Computed values

| compound | symmetry | case | method | remark | result | experiment |
|---|---|---|---|---|---|---|
| YPS4 | I-4 | on the lattice of InPS4 | HSE03 | - | calculated smallest direct gap 3.165 eV | - |
| Na2PtH4 | I4/mmm | - | PET-OMAD-S (machine-learned potential) | - | volume 12.8 Å³/atom | volume = 13.49 Å³/atom (diffraction) |
| CuNaSe | No. 129 | uniaxial strain ε = +2.4% along [110] | HSE06 | - | calculated smallest direct gap 1.263 eV | - |
| In<sub>3</sub>P<sub>2</sub>As | No. 156 | - | SevenNet-l3i5 (machine-learned potential) | - | shear modulus (Hill average) 29.19 GPa; Young's modulus (Hill average) 74.42 GPa; elastic constant C11 96.52 GPa; elastic constant C12 36.36 GPa; elastic constant C13 31.66 GPa; elastic constant C33 103.2 GPa | - |
| orthorhombic tridymite (SiO<sub>2</sub>) | No. 20 | - | vdW-DF-C09 | - | calculated smallest direct gap 5.943 eV | SiO2 (P42/mnm): optical gap = 8.75 eV (single crystal, 290 K, optical absorption threshold) |
| Li2CoMn3O8 | R-3m | - | SevenNet-l3i5 (machine-learned potential) | - | volume 10.2 Å³/atom | - |
| SnZnTi<sub>2</sub> | No. 47 | 6 GPa | PBEsol | without LO-TO splitting | top optical phonon 287 cm-1 | - |
| In2GaS3 | P-3m1 | - | PET-OMAD-S (machine-learned potential) | - | lowest optical phonon at the zone centre (negative if imaginary) 59.08 cm⁻¹ | - |
| TiCaO<sub>3</sub> | No. 160 | - | AM05 | - | calculated smallest direct gap 2.975 eV | TiCaO3 (orthorhombic perovskite, Pnma): smallest direct gap = 3.5 eV (Gamma-Gamma, approximate) |
| Co<sub>2</sub>FeMn | No. 123 | - | PBE | - | density of states within about 0.2 eV of the Fermi level 0.547 states/eV per atom; mean Fermi velocity 2.946 10⁵ m/s; spin polarisation near the Fermi level 61.57 %; largest spin moment on one atom 3.051 μB | - |
| InNaTe<sub>2</sub> | No. 140 | - | PBEsol+D3(BJ) | - | hole mass (harmonic mean over directions) 0.484 m_e | - |
| ordered Cd<sub>0.5</sub>Mg<sub>0.5</sub>S<sub>0.75</sub>Te<sub>0.25</sub> | No. 156 | - | PBE | - | volume 26.8 Å³/atom | - |